{"compound": "trigonal Sc2Ge2Te5", "space_group": "P-3m1", "system": "+1% uniaxial strain parallel to [1-100]", "method": "rev-vdW-DF2", "unit cell dimension a [Å]": 4.199, "lattice parameter c [Å]": 17.01, "calculated density [g/cc]": 5.617, "mean NN distance [Å]": 2.918, "shortest Te–neighbor distance in the first coordination shell [Å]": 2.844, "longest Te–neighbour distance in the first coordination sphere [Å]": 3.080}
{"compound": "orthorhombic potassium triselenide (K2Se3)", "space_group": "Cmc2_1", "system": "(010) in-plane biaxial strain of -3%", "method": "LDA", "unit cell dimension a [Å]": 7.154, "length of lattice vector b [Å]": 10.49, "lattice parameter c [Å]": 7.053, "calculated density [g/cc]": 3.952, "mean NN distance [Å]": 2.733, "shortest K–neighbor distance in the first coordination shell [Å]": 3.162, "experiment": "K2Se3 (Cmc21): a = 7.692, b = 10.408, c = 7.717 Å (diffraction, on the paper's own axes); unstrained K2Se3 (Cmc21): density = 3.31 g/cm³ (directly measured, not X-ray density)"}
{"compound": "Rb2Co2Nb4O13", "space_group": "C2/m", "method": "PBE+U", "unit cell dimension a [Å]": 16.60, "length of lattice vector b [Å]": 3.936, "lattice parameter c [Å]": 9.641, "angle β between the conventional lattice vectors a and c [°]": 99.40}
{"compound": "HfTiRu2O8", "space_group": "P2/m", "system": "-1.2% uniaxial strain along [100]", "method": "r2SCAN", "unit cell dimension a [Å]": 4.567, "length of lattice vector b [Å]": 3.106, "lattice parameter c [Å]": 9.325, "calculated density [g/cc]": 6.986, "mean NN distance [Å]": 1.983, "shortest Ti–neighbor distance in the first coordination shell [Å]": 1.984}
{"compound": "orthorhombic ordered Hf0.5Ti0.5Si2", "space_group": "F222", "system": "under 2.5 GPa", "method": "PBE", "unit cell dimension a [Å]": 4.909, "length of lattice vector b [Å]": 8.396, "lattice parameter c [Å]": 8.737, "calculated density [g/cc]": 6.247, "mean NN distance [Å]": 2.585}
{"compound": "tetragonal ordered Sr0.5Ca0.5O", "space_group": "P4/mmm", "method": "PBEsol", "unit cell dimension a [Å]": 3.519, "lattice parameter c [Å]": 4.971, "calculated density [g/cc]": 4.309, "mean NN distance [Å]": 2.485}
{"compound": "orthorhombic SnNiMn5Ge", "space_group": "Amm2", "method": "PBE", "unit cell dimension a [Å]": 4.208, "length of lattice vector b [Å]": 5.332, "lattice parameter c [Å]": 9.215, "calculated density [g/cc]": 8.428, "mean NN distance [Å]": 2.506, "shortest Ni–neighbor distance in the first coordination shell [Å]": 2.519}
{"compound": "orthorhombic VTiSi4", "space_group": "Amm2", "system": "(010) in-plane biaxial strain of -1.2%", "method": "PBEsol", "unit cell dimension a [Å]": 3.510, "length of lattice vector b [Å]": 3.488, "lattice parameter c [Å]": 12.86, "calculated density [g/cc]": 4.455, "mean NN distance [Å]": 2.460, "shortest Si–neighbor distance in the first coordination shell [Å]": 2.380}